DFT results

formula	symmetry	system	functional	remark	result	measured
tetragonal O6 Pb1 Sn2 Zr1	No. 123	-	SevenNet-l3i5 (machine-learned potential)	-	Voigt–Reuss–Hill shear modulus 51.38 GPa; Hill Young's modulus EH 137.2 GPa; elastic stiffness constant C11 208.8 GPa; elastic stiffness constant C12 129.7 GPa; elastic stiffness constant C13 84.54 GPa; elastic stiffness constant C33 236.9 GPa	-
orthorhombic Ca1 Cd2 In4 Ni7	No. 72	-	PBE	-	length of lattice vector a 8.042 Å; lattice constant b 9.374 Å; lattice parameter c 12.47 Å	-
tetragonal As2 Eu1 Ni2	No. 139	-1.6% biaxial strain in the (001) plane	PBE	-	largest local magnetic moment (spin contribution) 6.468 μ_B; strain energy Es 3.948 meV/atom; average of the two in-plane principal stresses (tension taken as positive) -2.205 GPa	-
monoclinic N4 Nb1 Ti2 V1	No. 12	-	r2SCAN	-	DOS within ~0.2 eV of EF 0.450 states/eV per atom	-
orthorhombic ordered Ta0.25Nb0.75P	No. 25	-	PET-MAD-S 1.6 (machine-learned potential)	-	bulk modulus B 170 GPa	-
tetragonal F4 K2 Mn1	No. 139	-	PBE	-	calculated bandgap 2.1 eV	-
tetragonal Co1 Ge1 Ru1 Si1	No. 99	-1% biaxial strain in the (110) plane	LDA	-	calculated bandgap 0.0 eV	-
rhombohedral In2 N1 Sb1	No. 160	+0.75% uniaxial strain along [11-20]	r2SCAN	-	length of lattice vector a 3.949 Å; lattice parameter c 21.38 Å; ρ_calc 6.272 g/cc; mean nearest-neighbor separation 2.349 Å; shortest Sb–X distance (X in the first shell) 2.760 Å; distance from antimony to the furthest atom in its first coordination sphere 2.925 Å	-
cubic TaC	-	-	PET-OMAD-S (machine-learned potential)	-	bulk modulus B 307 GPa	bulk modulus = 344 GPa (room-temperature experiment of Brown et al. 1966)
tetragonal ordered Ba0.5Ca0.5TiO3	No. 121	on the lattice of SrCaTi2O6	LDA	-	lowest optical phonon frequency at Γ (imaginary shown as negative) -54.95 cm^-1; direction-averaged optical dielectric constant 6.496; mean long-wavelength refractive index 2.549; birefringence (ne − no) 0.012	-
hexagonal Ge1 Ni3 Pd3 Si2	No. 174	+1.5% biaxial strain in the (0001) plane	PBE+rVV10L	-	DOS within ~0.2 eV of EF 0.265 states/eV per atom	-
GeSi3O8	P3	+1.2% biaxial strain in the (0001) plane	PBEsol	-	calculated minimum vertical band gap 4.707 eV	-
rhombohedral ordered KTa0.5Nb0.5O3	No. 160	-2.25% biaxial strain in the (0001) plane	LDA	-	volume per atom 12 Å³/atom	-
Mg1 O2 Sn1	-	two-dimensional (2D) nanosheet	r2SCAN	doubtful	hole conductivity effective mass (directional harmonic mean) 1.577 mₑ	-
Ba2SnZrO6	P4/mmm	-	r2SCAN	-	elastic Debye temperature θD 527.4 K	-
BaSnO2S	P4/mmm	-	r2SCAN+D3(BJ)	-	ΔHf -1.9 eV atom⁻¹	-
trigonal Co1 Ni2 Si6	No. 164	-	PBEsol	-	length of lattice vector a 3.783 Å; lattice parameter c 9.240 Å; ρ_calc 5.000 g/cc; mean nearest-neighbor separation 2.292 Å	-
orthorhombic C4 Cr1 Lu2 Mn1	No. 59	-	PBE	-	length of lattice vector a 3.369 Å; lattice constant b 9.222 Å; lattice parameter c 5.799 Å	-
trigonal Cd6 S5 Se1	No. 156	-	MACE-MPA-0 (machine-learned potential)	-	bulk modulus B 49 GPa	-
monoclinic C5 Pb2 Sn3	No. 5	-	PBEsol	-	volume per atom 17 Å³/atom	-
cubic Ga1 Mn1 Ni1 Sn1	No. 216	-	PET-OMat-S (machine-learned potential)	-	volume per atom 16 Å³/atom	-
hexagonal Bi1 In1 Sr1	No. 194	-	PBEsol	-	DOS within ~0.2 eV of EF 0.379 states/eV per atom	-
hexagonal ordered Cd0.75Zn0.25O	No. 187	-	LDA	-	ΔHf -1.3 eV atom⁻¹	-
TiO2-II	-	+1.6% uniaxial strain along [001]	GW (G0W0 from PBE)	-	calculated minimum vertical band gap 3.955 eV	unstrained TiO2 (anatase, I41/amd): smallest direct gap = 3.5 eV
inverse Heusler Mn2CoAl	-	on the lattice of Mn2CoSi	PBE	doubtful	largest local magnetic moment (spin contribution) 2.400 μ_B	-
orthorhombic Bi1 O6 Sr2 Ta1	No. 38	-2% biaxial strain in the (010) plane	WC	-	strain energy Es 3.723 meV/atom; average of the two in-plane principal stresses (tension taken as positive) -1.775 GPa	-
In3PAsSb	Cm	+3% uniaxial strain along [100]	r2SCAN	-	calculated bandgap 0.0 eV	-
B1 PbTe	-	-	PBE0	-	calculated bandgap 1.8 eV	band gap = 0.31 eV (cubic, 298 K)
Pt5NiGe2Si2	Cm	-3% biaxial strain in the (001) plane	SevenNet-l3i5 (machine-learned potential)	-	volume per atom 15 Å³/atom	-
RbKMnF4	I4mm	-	HSE06	-	calculated bandgap 4.1 eV	-
rhombohedral Ni1 Ru1	No. 166	+1% biaxial strain in the (0001) plane	r2SCAN	-	out-of-plane strain normal to (0001) -0.606 %	-
L12 PdCu3	-	started as Pm-3m	PBE	-	volume per atom 13 Å³/atom	volume = 12.56 Å³/atom (diffraction)